Computed values

Be2SeTe in I-42d, I substitutional on Te, 1 in 16
functional: r²SCAN+rVV10
calculated largest energy gap near the Fermi level: 2.435 eV
calculated gap between the highest occupied and lowest unoccupied levels: 0.000 eV

gallium selenide GaSe, Cl substitutional on Se in a sheet, 1 in 18
functional: DFT (PBEsol)
calculated largest energy gap near the Fermi level: 1.791 eV
calculated gap between the highest occupied and lowest unoccupied levels: 0.000 eV

AgCu2PS4 in Pmn21
functional: r²SCAN0
calculated largest energy gap near the Fermi level: 3.522 eV
calculated gap between the highest occupied and lowest unoccupied levels: 3.522 eV

2H-SnS2 in P-3m1, Ag substituting for Sn, 1 in 9
functional: DFT-LDA
calculated largest energy gap near the Fermi level: 0.565 eV
calculated gap between the highest occupied and lowest unoccupied levels: 0.000 eV
expt.: SnS2 (P-3m1): band gap 2.28 eV (single crystal, p-type, halogen-free vapor transport, 5% excess sulfur)

anticotunnite Li2O
functional: AM05
calculated largest energy gap near the Fermi level: 5.672 eV
calculated gap between the highest occupied and lowest unoccupied levels: 5.672 eV
expt.: Li2O (Fm-3m): band gap 8.0 eV

barium indium arsenide BaIn2As2 in P2/m, C substitutional on As (site 2 of 4), 1 in 16
functional: hybrid DFT (HSE06)
calculated largest energy gap near the Fermi level: 0.447 eV
calculated gap between the highest occupied and lowest unoccupied levels: 0.000 eV

indium gallium antimonide InGa2Sb3 in P3m1
functional: hybrid DFT (HSE06)
calculated largest energy gap near the Fermi level: 0.219 eV
calculated gap between the highest occupied and lowest unoccupied levels: 0.219 eV

Li3ClI2 in Imm2
functional: GW (G0W0@r²SCAN)
calculated largest energy gap near the Fermi level: 6.460 eV
calculated gap between the highest occupied and lowest unoccupied levels: 6.460 eV

Zn2Si2P3As in C2
functional: DFT (r2SCAN)
calculated largest energy gap near the Fermi level: 1.488 eV
calculated gap between the highest occupied and lowest unoccupied levels: 1.488 eV

KPF6 in R-3, O substitutional on F, 8.33% O
functional: DFT (PBEsol)
calculated largest energy gap near the Fermi level: 5.371 eV
calculated gap between the highest occupied and lowest unoccupied levels: 0.677 eV

Fe2P2O7 in C2/m, neutral O-site vacancy (site 1 of 3), 33-atom cell
functional: hybrid DFT (HSE06)
remark: doubtful
calculated largest energy gap near the Fermi level: 3.514 eV

yttrium cadmium bismuth oxide YCd2BiO6 in R3, neutral interstitial H atom, 30-atom cell
functional: DFT (r2SCAN)
calculated largest energy gap near the Fermi level: 1.513 eV
calculated gap between the highest occupied and lowest unoccupied levels: 0.000 eV